formula  system  experiment  functional  remark  result
bare Rh(111)  adsorbed atomic N, coverage 1.01 per nm²  -  r²SCAN on r²SCAN+rVV10 geometries  -  WF after adsorption 5.23 eV
polar o-phase (Pca21) HfO$_2$ (011) film with 8 layers of metal ions and vacuum on both sides  polar axis c, with 2 × (F⁻ added on the positive face and O replaced by F on the negative face) per 37 Å² cell  -  r²SCAN+rVV10  not checked against measurements; it may have no barrier to the lower form; only metastable  average Bader charge on the cations of cation plane 1, counting from the surface with positive polarization charge 2.64 e; average Bader charge on the cations of cation plane 2, counting from the surface with positive polarization charge 2.66 e; average Bader charge on the cations of cation plane 3, counting from the surface with positive polarization charge 2.65 e; average Bader charge on the cations of cation plane 4, counting from the surface with positive polarization charge 2.66 e; average Bader charge on the cations of cation plane 5, counting from the surface with positive polarization charge 2.66 e; average Bader charge on the cations of cation plane 6, counting from the surface with positive polarization charge 2.66 e
hydroxyl-covered (0001) face of alpha-Al$_2$O$_3$ with 15.3 bridged OH groups/nm²  band of the O-H stretch of weakly hydrogen-bonded OH bonded to two Al (3 modes per cell) at the reacting site after the step O-H* + HfCl4 → O-HfCl3* + HCl, 1.4 nm² cell  -  r²SCAN+rVV10  the product may have lower forms  mean length of the bonds involved in the stretch 0.964 Å; interatomic force constant along the bond axis, from the Cartesian Hessian 47.5 eV/Å²; H···Cl H-bond distance 2.30 Å
gaseous CoCl2(py)  name: dichloro(pyridine)cobalt  -  ωB97M-V//ωB97X-D3(BJ)  -  Co 3d character of the excess-electron orbital in the relaxed anion 86 %; Co 4s character of the excess-electron orbital in the relaxed anion 8 %; root-mean-square radius of the excess electron's orbital at the optimized anion geometry 1.1 Å
F-terminated bixbyite In$_2$O$_3$(111) (3.4 F nm⁻²)  ligand transfer F* + AlCl(CH3)2 → CH3* + AlFCl(CH3), which hands CH3 to a top In atom (originally bonded to 3 O and 3 F), 1.78 nm² cell  -  HSE06-D3(BJ)//r²SCAN+rVV10  r2SCAN+rVV10 missed its lab check on barriers; a higher saddle may lie on the way; the barrier may be largely the molecule's release from another site  barrier height measured from the adsorbed state 1.77 eV; TS energy relative to separated reactants -0.69 eV; E$_a$,rev (from the adsorbed products) 2.45 eV; highest overall barrier between any state and a later state, with the desorption step counted 3.11 eV
orthorhombic gadolinium orthoaluminate  -  optical gap = 7.08 eV (host exciton energy)  HSE06 on r²SCAN+rVV10 geometries  4f levels left out  calculated VBM–CBM gap 6.86 eV
gas-phase dissociation MoCp2(NH2)2 → MoCp(NH2)2 + Cp  -  -  ωB97M-V//ωB97X-D3(BJ)  not checked against measurements; a ground state's spin is unsure  BDE(0 K) 2.32 eV
2H-MoS2 (P63/mmc) with P on 6.25% of the S sites (2.3×10²¹ cm⁻³)  bulk layered crystal, periodic array of neutral dopants, at the undoped r2SCAN+rVV10 lattice, no spin-orbit coupling  -  LAK on r²SCAN+rVV10 geometries  not checked against measurements  energy of the conduction valley at K relative to the band edge (undoped host) 0.039 eV; change on doping in the energy of the conduction valley at K relative to the band edge 0.038 eV